Calculated properties

Si3CGe2 in #119, -2.4% strain applied along the [110] axis by LDA -> electronic density of states near the Fermi level (within about 0.2 eV) 0.082 states/eV per atom, strain energy per atom 4.241 meV per atom, uniaxial stress (tension positive) -3.247 GPa
Ga3AlN4 in #160 by HSE06 -> lattice parameter a 3.157 Å, unit-cell parameter c 30.94 Å, theoretical density 5.449 g/cm³, mean nearest-neighbour (NN) spacing 1.922 Å, shortest Ga nearest-neighbour distance 1.938 Å, longest Ga–X distance (X = first-shell neighbor) 1.959 Å
TaNb2AlB8 in #191 by PBEsol -> electron-phonon resistivity at 300 K 12.9 uOhm cm
SrCa2Ga3 in P4/mmm by PBEsol -> volume per atom 25.0 Å³/atom
L10 NiFe in #123, +3% strain applied along the [100] axis by HSE06 -> total magnetic moment per atom 2.07 μB per atom; vs lab value: unstrained Fe0.5Ni0.5 (alloy, Fm-3m): saturation moment per atom = 1.69 μB (experimental value quoted from Swartzendruber et al.)
CsKAgSb in #40 by HSE06 -> theoretical density 4.222 g/cm³, mean nearest-neighbour (NN) spacing 3.233 Å, lattice parameter a 6.651 Å, lattice parameter b 8.522 Å, unit-cell parameter c 11.15 Å, average distance between K and its 15 nearest neighbours 4.107 Å
zinc-blende SnC in #216 by r2SCAN -> volume per atom 16.1 Å³/atom
Ge2Si7C in #160 by r2SCAN -> formation energy from the elements 0.21 eV atom⁻¹
RbNa2Bi in #225 by PBEsol -> volume per atom 31.7 Å³/atom
LaZnPO in #166, -4.5% strain applied along the [11-20] axis by LDA -> calculated bandgap 0.92 eV; vs lab value: unstrained LaZnPO (phase not stated): optical gap = 1.7 eV (direct allowed; weak absorption tail below 3 eV, assigned with bulk data and calculations, optical absorption)
zinc-blende InP in #216, biaxially strained by +2% in the (110) plane by LDA -> volume per atom 25.6 Å³/atom; vs lab value: unstrained InP (F-43m): volume = 25.41 Å³/atom (diffraction)
Y2CoRu3P4 in #21, biaxially strained by -1% in the (001) plane by r2SCAN+SOC -> electronic density of states near the Fermi level (within about 0.2 eV) 0.455 states/eV per atom
Rh in R-3m by r2SCAN -> polycrystalline P-wave velocity 6.048 km/s, isotropic aggregate VS 3.219 km/s, θD from elastic constants 446.3 K; vs lab value: Rh (Fm-3m): transverse speed of sound = 3470 m/s; Rh (fcc, Fm-3m): longitudinal speed of sound = 6194 m/s, or 6.194 km/s; Rh (phase not stated): Debye temperature = 478 K (1.2 to 2 K, calorimetric)
CdSnP2 chalcopyrite, under +1.5% shear between [110] and [001] by MACE-MPA-0 (machine-learned potential) (remark: without LO-TO splitting) -> top zone-centre optical mode 314 cm-1
Sc3InN4 in #65, biaxially strained by +4.5% in the (001) plane by PBEsol -> volume per atom 12.3 Å³/atom
BaAg2Te2 in #139 by PBEsol (remark: without LO-TO splitting) -> top zone-centre optical mode 131 cm-1
Rh7Sn in #225 by r2SCAN -> electron-phonon resistivity at 300 K 9.8 uOhm cm
PtCu2Sn2 in #187 by MS2 (remark: doubtful: it includes the strain energy of another functional's geometry) -> formation energy from the elements -0.15 eV atom⁻¹
CsRbS in R-3m by r2SCAN -> volume per atom 42.3 Å³/atom
SnSiO4 in #65, biaxially strained by -1.5% in the (001) plane by r2SCAN -> lattice parameter a 6.161 Å, lattice parameter b 6.330 Å, unit-cell parameter c 2.981 Å, theoretical density 6.022 g/cm³, mean nearest-neighbour (NN) spacing 1.822 Å, shortest Sn nearest-neighbour distance 2.014 Å
BaAu in #194 by HSE06 -> electronic density of states near the Fermi level (within about 0.2 eV) 0.495 states/eV per atom, average vF 4.942 10⁵ m/s, Voigt–Reuss–Hill shear modulus 14.13 GPa, modulus of elasticity (Hill average) 37.03 GPa, elastic constant C11 48.78 GPa, elastic constant C12 26.20 GPa
Sc2As in #129 by HSE06 -> volume per atom 19.8 Å³/atom
Ti4Fe in I4/m, at 3 GPa by EAM (force field) -> volume per atom 15.8 Å³/atom
In4SbP3 in #8 by HSE06 (remark: doubtful: it includes the strain energy of another functional's geometry) -> E_mix (ref. InSb and InP, both P63mc) 48.17 meV per atom